With HSE, we obtain for the (100) InAl2Sb3 surface (I-4m2, #119) (8.9 Å thin film) an ionization energy of 5.15 eV.
Calculations on Pb8C6SnGe (F-43m, #216) with GGA-PBEsol (remark: doubtful: it includes the strain energy of another functional's geometry) yield a formation energy of 1.36 eV/atom.
Calculations on SnGeSe4 (P2/m, #10) with DFT-LDA (remark: doubtful: it includes the strain energy of another functional's geometry) yield a formation energy of -0.23 eV/atom.
Calculations on N substituting for O (next to 3 Ca and 3 Sr) in Sr2CaO3 (P-3m1, #164) (-2.4% biaxial strain in the (0001) plane (cubic {111}), 1 in 12 substituted) with GGA-PBE yield a lattice constant a of 3.508 Å, a lattice constant c of 9.008 Å, a mean distance from the doped site to its 6 nearest neighbours of 2.535 Å and a change in volume per atom of 0.729 %.
Calculations on the (110) surface of Pb5SeTe4 (I4/mmm) (12.8 Å film) with GGA-PBEsol yield a surface energy of 0.16 J/m2.
Calculations on the (001) TiSiGe surface (P2/c, #13) (9.0 Å thin film) with GGA-PBE (remark: doubtful: it includes the strain energy of another functional's geometry) yield a surface energy of 1.62 J/m2.
With PBE+D3(BJ), we obtain for hexagonal gallium(II) telluride (P63/mmc, #194) a volume of 29.9 Å³/atom. In experiments on GaTe (C2/m), the volume is 29.94 Å³/atom (diffraction).
Calculations on TaMoS4 (P-6m2) (under -1.2% of biaxial strain in the (0001) plane) with r²SCAN (remark: doubtful) yield a density of states within about 0.4 eV of the Fermi level of 0.313 states/eV per atom.
With GGA-PBEsol, we obtain for the (001) rock-salt magnesium sulphide surface (5.2 Å thin film) a mean distance to the nearest neighbour of 2.516 Å, a distance between the film's outermost nuclei of 2.822 Å and a shortest distance between two atoms of 2.516 Å.
Calculations on a neutral C vacancy in Ti2NbCN2 (P3m1) (24-atom cell) with LAK yield a density of states within about 0.4 eV of the Fermi level of 0.419 states/eV per atom.
With GGA-PBEsol, we obtain for Sn2HfGe3Si2O16 (Pmm2, #25) a formation energy of -2.17 eV/atom.
Calculations on the (100) LaSi2NbO8 surface (I-4m2, #119) (6.9 Å thin film) with r²SCAN (remark: doubtful: it includes the strain energy of another functional's geometry) yield a surface energy of 0.56 J/m2.
Calculations on a film, in (10-10) orientation, of tantalum hemicarbide (around 8 Å in thickness) with GGA-PBEsol yield a work function of 3.76 eV.
Calculations on the (11-20) surface of AuAg (R-3m) (4.4 Å film) with GGA-PBE yield a mean distance to the nearest neighbour of 2.884 Å, a distance between the film's outermost nuclei of 2.873 Å and a shortest distance between two atoms of 2.865 Å.
With GGA-PBEsol, we obtain for Pb4Sn2SeSTe4 (Cm, #8) (remark: doubtful: the gap is so narrow that the bands may be inverted) a hole mass (harmonic mean over directions) of 0.083 m_e.
Calculations on Ga2Al2BP5 (Cm) with GGA-PBE yield a lattice constant a of 6.522 Å, a lattice constant b of 3.765 Å and a lattice constant c of 15.67 Å.
With GGA-PBEsol, we obtain for a neutral vacancy on the Si sublattice (site 3 of 5) in SiGe (Cm, #8) (Ge-rich limit, 30-atom supercell) a formation energy of 2.85 eV.
Calculations on I substituting for Te (next to 3 Ga) in InGaSeTe (P3m1) (1 in 8) with PBE+D3(BJ) (remark: doubtful) yield a substitution energy of 0.37 eV.
With GGA-PBEsol, we obtain for the (100) In5PAs4 surface (I-4, #82) (9.6 Å thin film) an electron affinity of 4.02 eV.
With GGA-PBEsol, we obtain for N substituting for O in CuO (P42/mmc) (1 in 16) a lattice constant a of 2.895 Å, a lattice constant c of 5.093 Å, a mean distance from the doped site to its 4 nearest neighbours of 1.889 Å and a change in volume per atom of -0.340 %.
Calculations on AlGaAs2 (Cm) with r²SCAN (remark: doubtful: it includes the strain energy of another functional's geometry) yield a formation energy of -0.53 eV/atom.
Calculations on a 2D slab of Pt2SSe3 (Pm, #6) (1-layer) with r²SCAN (remark: doubtful) yield an electron affinity of 4.34 eV.
With GGA-PBEsol, we obtain for As substituting for S (site 1 of 2) in InPS4 (C2) (under +0.75% of biaxial strain in the (100) plane, 25% As) a lattice constant a of 8.033 Å, a lattice constant b of 9.036 Å, a lattice constant c of 5.612 Å, a mean distance from the doped site to its nearest neighbour of 2.309 Å and a change in volume per atom of -0.690 %.
Calculations on the (100) GeSiO4 surface (P-421m, #113) (6.5 Å thin film) with MACE-MPA-0 (machine-learned potential) yield a surface energy of 0.96 J/m2.
Calculations on the (001) NbPt2 surface (Immm, #71) (4.2 Å thin film) with GGA-PBEsol yield a work function of 5.49 eV.
With GGA-PBEsol, we obtain for the neutral C self-interstitial in cubic dititanium carbide (24 atoms/cell) a largest shift of a host atom of 0.060 Å.
With GGA-PBE, we obtain for the (001) manganese molybdate surface (P2/c, #13) (4.7 Å thin film) (remark: not the ground state) an electron affinity of 4.97 eV.
Calculations on a film, in (11-20) orientation, of yttrium orthoaluminate (approximately 11 Å thick, indexed in the ordered unit cell, with S on the outermost O sites) with GGA-PBE yield a mean distance to the nearest neighbour of 1.994 Å, a height between the outermost atoms of 11.21 Å and a distance from a replaced site to the nearest atom of the rest of the film of 2.301 Å.
Calculations on Ti substituting for vanadium in zinc metavanadate (C2, #5) (1 out of 8) with r²SCAN yield a net spin moment of the cell of 1 μB and a largest spin moment on one atom of 0.387 μB.
Calculations on CsKAg4Cl4IBr (Pm) with GGA-PBEsol yield a formation energy of -0.94 eV/atom.
With GGA-PBE, we obtain for 1T-NiTe2 (P-3m1) a lattice constant a of 3.889 Å and a lattice constant c of 5.305 Å. As measured, it has a = 3.869, c = 5.308 Å (melonite, cadmium iodide type).
Calculations on the (001) RuRhO4 surface (P21/c, #14) (5.1 Å thin film) with r2SCAN+rVV10 yield a work function of 5.54 eV.